DFT results

* Ti₄AlSiN₂ (space group P6̄m2, hexagonal): PBEsol (remark: without LO-TO splitting) highest-frequency Γ mode without LO–TO splitting 613 cm-1
* Ir4Rh2Co2Al7Ga (space group R-3m), far pair: PET-OMAD-S (machine-learned potential) (remark: doubtful: the cell, or its vacuum, may be too small for this result) pair association energy (negative favors association) 0.005 eV
* Au6Zn8Sn (space group R-3), neutral Sn interstitial, 30-atom cell: PBEsol near-Fermi-level density of states (DOS, window half-width ≈ 0.4 eV) 0.236 states/eV per atom
* Sc2BiO (space group P4/nmm), (001) surface, 8.3 Å film: r2SCAN vacuum work function 3.17 eV
* ordered In₀.₈Al₀.₂P₀.₆Sb₀.₄ (space group Imm2, orthorhombic): HSE06 calculated band gap 0.85 eV
* Rh₃Cu₇ (space group C2/m, monoclinic), (110) facet, 14.1 Å film: r²SCAN+D3(BJ)-ATM surface energy σ 2.31 J m⁻²
* HfFeNiSi₂ (space group I4̄m2, tetragonal), (100) facet, 5.5 Å film: PET-OMat-S (machine-learned potential) surface energy σ 2.30 J m⁻²
* ordered Zn₀.₂Cd₀.₈Se₀.₂S₀.₂Te₀.₆ (space group Cm, monoclinic): HSE06 E_mix (ref. ZnCd₄Se₂Te₃ and ZnCd₄S₂Te₃, both Cm) 4.523 meV/atom
* Ag₄CuIn (space group P3m1, trigonal): r²SCAN+D4 near-Fermi-level density of states (DOS, window half-width ≈ 0.2 eV) 0.227 states/eV per atom
* wurtzite-derived beryllium silicon nitride: PET-OMat-S (machine-learned potential) cell volume per atom 8.5 Å3/atom [expt.: volume 8.36 Å³/atom (diffraction)]
* Pd₆InSb (space group P6̄m2, hexagonal), neutral N interstitial, 24-atom cell, from the pure elements: OFR2 (remark: doubtful: it includes the strain energy of another functional's geometry) E_form 2.16 eV
* GaAl₂P₃ (space group P3m1, trigonal), Ge-on-Ga substitution (site 2 of 2), 1 in 8: r²SCAN+D3(BJ) (remark: doubtful: the moment doesn't fit the electron count, so bands are partly filled on this k-mesh) total spin magnetic moment of the cell 0.556 μ_B, highest spin magnetic moment among all atomic sites 0.077 μ_B